DFT results

When NiMnS2O8 [P-3m1] is calculated with PBEsol, the volume is 11 Å³/atom.
We ran r²SCAN+D3(BJ)-ATM on BiSc2O2 [I4/mmm] and found that its volume is 17 Å³/atom.
We ran HSE06 on Ca5Mg3C16 [Fmmm] and found that its volume is 16 Å³/atom.
When cadmium oxide (CdO) [P6_3/m] is calculated with HSE06, the volume is 20 Å³/atom. In experiments on CdO (Fm-3m), the volume is 12.95 Å³/atom (diffraction).